monoclinic double perovskite TaLuSr₂O₆ by GGA-PBE => crystal density 7.39 g/cm^3, ΔE vs. competing phases -39 meV per atom, atomization energy per atom 6.60 eV per atom
La2PtGe6 in Amm2, compare: mixture by DFT-LDA => band gap calculated within the local density approximation 0.00 eV
PtCo₄Zr in F4̄3m by r²SCAN => magnetization M 1.12 μB per atom
HfMgBa₂Te₅ in Cmc2₁ by r²SCAN => ΔHf -1.46 eV per atom
CsH₂PO₄ in P2₁ by r²SCAN => average volume per atom 14.7 A^3/atom [experiment: volume = 14.64 Å³/atom (diffraction)]
ScBC in P6₃/mmc by r2SCAN+rVV10 => ΔHf -0.69 eV per atom
MnV2O7 in C2, temperature: 800 by PET-OMat, by classical dynamics at 300 K => linear expansion coefficient α at 300 K from uMLIP molecular dynamics 5.4 10⁻⁶/K
Ti₂Na₂As₂O in I4/mmm by r²SCAN => maximum on-site magnetic moment 0.55 μ_B, net magnetization 0.00 T
MnK₄O₃I₂ in P2₁/m by r²SCAN => maximum on-site magnetic moment 2.41 μ_B, net magnetization 0.00 T, FM stabilisation energy against the most favourable competing order -158 meV per magnetic atom
CuNa₃C₄ in R3m by a learned potential, harmonic, on a structure that the potential relaxed and DFT didn't => minimum optical mode frequency at Γ from a machine-learning force field (MLFF, imaginary modes negative) 65 cm^-1, ω_max(Γ) (MLIP, no LO-TO splitting) 1944 cm^-1, MLIP-predicted frequency of the softest cell-doubling mode (negative for an unstable mode) 27 cm^-1, largest imaginary phonon frequency from a machine-learning potential (given as negative, 0 if none) 0 cm^-1, phonon ω_max (MLIP) 1945 cm^-1, ⟨ωph⟩ (ML potential) 360 cm^-1
Mn₄As₃ in I4̄m2 by r²SCAN => ΔHf -0.39 eV per atom
CsMn2Cl6 in P-1 by r2SCAN+rVV10 => crystal density 3.18 g/cm^3, ΔE vs. competing phases 37 meV per atom, atomization energy per atom 3.46 eV per atom